Simulation summary

| Formula | Symmetry | System | Functional | Remark | Highest optical phonon frequency at Γ [cm^-1] | observed |
|---|---|---|---|---|---|---|
| cubic Zn2Pb | Fm-3m, cubic | - | DFT (PBEsol) | without LO-TO splitting | 119 | - |
| AlB2-type scandium diboride | P6/mmm, hexagonal | - | r2SCAN meta-GGA | without LO-TO splitting | 762 | - |
| rhombohedral BeZnS2 | R3m, rhombohedral | - | DFT (PBEsol) | without LO-TO splitting | 574 | - |
| merenskyite (palladium ditelluride) | - | +1.6% biaxial strain in (0001), no Poisson relaxation | SevenNet-0 (machine-learned potential) | without LO-TO splitting | 119 | - |
| tetragonal YAu2 | I4/mmm, tetragonal | same cell size and shape as ScAu2 | DFT (PBEsol) | without LO-TO splitting | 218 | - |
| rhombohedral perovskite potassium niobate | - | -0.5% [0001] uniaxial strain | DFT (PBEsol) | without LO-TO splitting | 562 | unstrained KNbO3 (R3m): highest zone-centre phonon 600 cm⁻¹ (A1(TO) frequency) |
| D022 tantalum trialuminide | I4/mmm, tetragonal | - | DFT (PBEsol) | without LO-TO splitting | 361 | - |
| cubic CuAl3 | Pm-3m, cubic | - | DFT (PBEsol) | without LO-TO splitting | 340 | - |
| tetragonal RuCuTi2 | P4/mmm, tetragonal | same cell size and shape as RuCuAl2 | MACE-MPA-0 (machine-learned potential) | without LO-TO splitting | 307 | - |
| ScIn2AlN4 | Cmmm | - | DFT-LDA | without LO-TO splitting | 662 | - |
| orthorhombic Si2As2O | Cmc21, orthorhombic | - | PET-MAD-S 1.6 (machine-learned potential) | without LO-TO splitting | 895 | - |
| Ga2AlPAs2 | I-4m2 | - | DFT (PBE) | without LO-TO splitting | 378 | - |
| tetragonal Hf2Pd | I4/mmm, tetragonal | - | SevenNet-0 (machine-learned potential) | without LO-TO splitting | 153 | - |
| tetragonal AgAl3 | I4/mmm, tetragonal | - | DFT (PBEsol) | without LO-TO splitting | 290 | - |
| rhombohedral NbSiC2 | R3m, rhombohedral | - | PET-OMAD-S (machine-learned potential) | without LO-TO splitting | 720 | - |
| trigonal ScLiS2 | P3m1, trigonal | - | DFT (PBEsol) | without LO-TO splitting | 411 | - |